Comparing methods with experiment: highest zone-center phonon (calculated without LO-TO splitting)

adamite (Zn2(AsO4)(OH))
- calculated, r2SCANh: 3794 cm⁻¹
- calculated, r2SCAN: 3742 cm⁻¹
- lab: 3540 cm⁻¹ (powder, FTIR transmission)

Pb3O4 (P42/mbc)
- calculated, r2SCANh: 575 cm⁻¹
- calculated, r2SCAN: 561 cm⁻¹
- lab: 548 cm⁻¹ (minium, powder, 295 K, micro-Raman)

LiZnP (F-43m)
- calculated, LDA: 386.2 cm⁻¹
- calculated, r2SCAN: 377 cm⁻¹
- calculated, HSE06: 367 cm⁻¹
- lab: 363 cm⁻¹ (Raman scattering)

KAgC2 (P4/mmm)
- calculated, HSE06: 2049 cm⁻¹
- calculated, LDA: 2001 cm⁻¹
- calculated, PBEsol: 1981 cm⁻¹
- lab: 1963 cm⁻¹ (Raman)

pyrite-type PtSb2 (Pa-3)
- calculated, PBEsol: 193.5 cm⁻¹
- calculated, PBE: 186.4 cm⁻¹
- calculated, LDA: 197.3 cm⁻¹
- lab: 202 cm⁻¹ (single crystal, 295 K, far-infrared reflectivity)

Cs2AgSbCl6 double perovskite (Fm-3m)
- calculated, PBEsol: 268.8 cm⁻¹
- calculated, r2SCAN+rVV10: 279 cm⁻¹
- calculated, r2SCAN: 270.6 cm⁻¹
- lab: 288 cm⁻¹ (powder, Raman)

K4CdP2 (R-3m)
- calculated, LDA: 355.2 cm⁻¹
- calculated, r2SCAN: 344.4 cm⁻¹
- calculated, PBE: 327.4 cm⁻¹
- lab: 355 cm⁻¹ (powder, far-infrared absorption)

B2 CsBr
- calculated, r2SCAN: 70.66 cm⁻¹
- calculated, PBE0: 60 cm⁻¹
- calculated, LDA: 81.93 cm⁻¹
- lab: 76.39 cm⁻¹ (measured phonon dispersion)